1. Ga3AlN3P in P3m1, biaxially strained by +0.75% in the (0001) plane: PBE mean atomic volume 13.8 Å³ per atom
2. SrCaZrTiO6 in P4/n, +1.2% uniaxial strain along [110]: PET-OMat-S (machine-learned potential) mean atomic volume 12.9 Å³ per atom
3. LuScSi2O7 in C2, -0.75% uniaxial strain along [100]: PBE mean atomic volume 12.2 Å³ per atom
4. PbAl2ZrO6 in I-42m, under an applied pressure of 10 GPa: PBEsol mean atomic volume 9.9 Å³ per atom
5. Li2Sn2C3 in R3m, under an applied pressure of 2 GPa: PBEsol mean atomic volume 13.6 Å³ per atom
6. W3Mo3Co7 in R3m, +1% axial strain in the [0001] direction: EAM (force field) mean atomic volume 13.7 Å³ per atom
7. niobium subcarbide in P-3m1: PBEsol mean atomic volume 13.8 Å³ per atom
8. MgNiO2 in R-3m: MACE-MPA-0 (machine-learned potential) mean atomic volume 9.7 Å³ per atom
9. Ta5NbN6 in Cm, biaxially strained by +0.5% in the (010) plane: PET-OMat-S (machine-learned potential) mean atomic volume 11.7 Å³ per atom
10. RuIr3Sn4 in R3: PET-OMat-S (machine-learned potential) mean atomic volume 17.8 Å³ per atom
11. silicon-II: PET-OMAD-S (machine-learned potential) mean atomic volume 15.0 Å³ per atom [lab value: Si (Fd-3m): volume 20.02 Å³/atom (298 K, diffraction)]
12. Pb2CGe in P3m1: vdW-DF mean atomic volume 27.3 Å³ per atom